* rocksalt RbF (Fm-3m, no. 225): rSCAN cell volume per atom 22.2 Å^3/atom [measured: volume = 22.43 Å³/atom (diffraction)]
* Heusler HfCu2Al (Fm-3m, no. 225): r2SCAN cell volume per atom 14.6 Å^3/atom
* Cu3Au-type ZrIr3, (001) biaxial strain, ε = +3%: LDA cell volume per atom 15.5 Å^3/atom [measured: unstrained ZrIr3 (Pm-3m): volume = 15.33 Å³/atom (diffraction)]
* Nb3Sb (Pm-3n): PBE cell volume per atom 18.5 Å^3/atom [measured: volume = 18.24 Å³/atom (diffraction)]
* α-Ta2C, at 6 GPa: MACE-MPA-0 (machine-learned potential) cell volume per atom 13.6 Å^3/atom [measured: Ta2C (P-3m1) at ambient pressure: volume = 13.77 Å³/atom (293 K, diffraction)]
* LaRuSi (P63/mmc): PBEsol cell volume per atom 20.9 Å^3/atom [measured: LaRuSi (P4/nmm): volume = 20.92 Å³/atom (diffraction)]
* hcp Mg (P63/mmc, no. 194), at 8 GPa: MEAM (force field) cell volume per atom 19.9 Å^3/atom [measured: Mg (P63/mmc) at ambient pressure: volume = 23.79 Å³/atom (diffraction)]
* RbO3Cl (R3m, no. 160): MACE-MPA-0+D3(BJ) (machine-learned potential) (remark: doubtful: it relaxed to a cell whose proportions differ from the given one's by over 8%) cell volume per atom 18.9 Å^3/atom [measured: volume = 17.51 Å³/atom (diffraction)]
* CdZn3O4 (Cm, no. 8): PBEsol cell volume per atom 12.9 Å^3/atom
* GaAs, at 0.5 GPa: r2SCAN cell volume per atom 22.7 Å^3/atom [measured: GaAs (F-43m) at ambient pressure: volume = 22.59 Å³/atom (diffraction)]
* HfTiN2 (P-6m2, no. 187): MACE-MPA-0 (machine-learned potential) cell volume per atom 10.6 Å^3/atom
* vacancy-ordered double perovskite Cs2ZrCl6: r2SCAN cell volume per atom 32.0 Å^3/atom [measured: volume = 31.50 Å³/atom (diffraction)]